Simulation summary

RhGaSe₃, neutral vacancy on the Rh sublattice (V(Rh)) in a sheet, 20-atom supercell, referenced to the pure elements by SCAN (remark: doubtful: it includes the strain energy of another functional's geometry) => energy of formation 2.56 eV
TaCrB₄(11-20) surface (No. 191), slab thickness = 7.6 Å by HSE06 (remark: doubtful: the result may owe much to the strain of another method's geometry) => max. atomic spin moment ms 2.322 μB
IGZO (InGaZnO4) (No. 160), B replacing Zn, 1 of 4 replaced by r2SCAN => energy of substitution 0.26 eV
Zn2TaNb3N8 (R-3m) by PBEsol => bulk modulus K 216 GPa
Ti₈GaC₄ (No. 87), neutral C self-interstitial (Cᵢ), 26-site supercell by LDA => DOS within ~0.4 eV of EF 0.565 states/eV per atom
TaW₂Mo (No. 44), neutral vacancy on the Mo sublattice (V(Mo)), 36-atom supercell, referenced to the pure elements by HSE06 (remark: doubtful: it includes the strain energy of another functional's geometry) => energy of formation 4.84 eV
Sr5Ca2 (C2/m), neutral Sr vacancy (site 3 of 3), 28-atom cell, Ca-rich by MACE-MPA-0 (machine-learned potential) => energy of formation 0.97 eV
CrAl (No. 74) by HSE06 => DOS within ~0.4 eV of EF 0.645 states/eV per atom
Sc₃IrGa₃ (No. 12), neutral vacancy on the Sc sublattice (V(Sc)) (9-fold site), 42-site supercell by PBEsol => DOS within ~0.4 eV of EF 0.703 states/eV per atom
Ga₂SSeTe(010) surface (No. 9), slab thickness = 10.3 Å by r2SCAN => specific surface energy 0.59 J/m²
La₂WO₆ (No. 14), Cl substituting for O (Cl(O)) (site 2 of 3), 8.33% Cl-doped by r2SCAN (remark: doubtful: two programs disagree under PBEsol) => max. atomic spin moment ms 0.351 μB
SrMnF₅ (No. 15), Br substituting for F (Br(F)) (site 1 of 3), 1 out of 20 by PBEsol (remark: not the ground state) => total magnetic moment per cell 16 μB, max. atomic spin moment ms 3.309 μB
TaCo₂Al (No. 225), Ga substituting for Co (Ga(Co)), 1 out of 16 by PBEsol+DMFT => largest persistent d-electron local moment in the paramagnet 0.562 μB, instantaneous d-shell moment (maximum over sites) 1.471 μB
MgZn₃S₄ (No. 215), As substituting for S (As(S)), 1 out of 16 by PBE0-1/3 (remark: doubtful) => theoretical widest band gap in the vicinity of the Fermi level 2.459 eV [lab value: Zn0.75Mg0.25S (alloy, P63mc): band gap 3.95 eV (film, 300 K, optical transmission)]
gamma-Fe by LDA+SOC => DOS within ~0.4 eV of EF 1.801 states/eV per atom, max. atomic spin moment ms 2.429 μB, largest orbital moment magnitude on any atom 0.078 μB [lab value: ordered moment 0.7 μB (fcc, for Fe, metastable fcc phase)]
RbIrTe₂(11-20) surface (No. 166), slab thickness = 4.1 Å by r2SCAN => average nearest-neighbor distance ⟨dNN⟩ 2.895 Å, z_max − z_min of the slab's atomic positions 2.669 Å, minimum interatomic distance 2.584 Å
ZrAsS(100) surface (No. 71), slab thickness = 3.6 Å by HSE06 (remark: doubtful) => theoretical direct band gap 0.512 eV
Cu₄ZnHgGe₂Se₆Te₂ (No. 38) by PBEsol => formation energy per atom -0.22 eV/atom
TiFe₂Rh (No. 216) by PET-OMat-S (machine-learned potential) (remark: without LO-TO splitting) => highest phonon wavenumber at q = 0 (without LO–TO splitting) 242 cm^-1
CdCl2-type CoCl₂, two-dimensional (2D) nanosheet, 3-layer slab by LDA => E_vac − EF 6.08 eV
MgMnSi (No. 129), neutral vacancy on the Mg sublattice (V(Mg)), 24-site supercell by LDA => DOS within ~0.4 eV of EF 0.541 states/eV per atom, spin polarization P close to the Fermi level -23.77 %, total magnetic moment per cell 14.81 μB, max. atomic spin moment ms 2.147 μB
Na₂InBiI₆ (No. 146), Hf substituting for Bi (Hf(Bi)), 1 out of 4 by HSE06 => theoretical widest band gap in the vicinity of the Fermi level 1.720 eV, total magnetic moment per cell 1 μB, max. atomic spin moment ms 0.687 μB
Hf₂S₃Se (No. 6), two-dimensional (2D) nanosheet, 3-layer slab by rVV10 (remark: doubtful: two programs disagree under rVV10) => hole effective mass (harmonic mean over directions) 0.229 mₑ
Hf3TaS4Se4 (Cm), neutral Se vacancy (site 1 of 4), 24-atom cell by rVV10 => DOS within ~0.4 eV of EF 0.399 states/eV per atom
ZnSnSi2O7 (C2/c), neutral Zn-on-Sn antisite, 44-atom cell, from the pure elements by PBEsol => energy of formation 4.70 eV
K3AuSn4 (Pmmn), neutral Sn vacancy (site 2 of 2), 32-atom cell, from the pure elements by MACE-MPA-0+D3(BJ) (machine-learned potential) (remark: doubtful: it relaxed to a cell whose proportions differ from the given one's by over 8%) => energy of formation 1.13 eV
AlB₃P₃As (No. 6), Te substituting for As (Te(As)), 1 out of 8 by SCAN+rVV10 (remark: doubtful: it includes the strain energy of another functional's geometry) => energy of substitution 2.43 eV
K₂LiHgF₆ (No. 225) by PBEsol => frequency of the highest optical mode at Γ in the computed cell 459.3 cm^-1, Poisson's ratio (Hill) 0.360, longitudinal sound speed in the polycrystalline material 3.746 km/s
NbMnAs(10-10) surface (No. 189), slab thickness = 22.3 Å by r2SCAN (remark: not the ground state) => net spin moment 1.14 μ_B/atom
Y₂CuO₄(110) surface (No. 64), slab thickness = 9.8 Å by HSE06 => theoretical direct band gap 1.094 eV
Sc₄Pt₂AuAg(11-20) surface (No. 166), slab thickness = 9.3 Å by LDA (remark: doubtful: it includes the strain energy of another functional's geometry) => specific surface energy 1.54 J/m²
Mn3Fe4Co (Pmm2) by r2SCAN (remark: doubtful: the cell isn't fully relaxed) => atomic volume 12.6 Å3/atom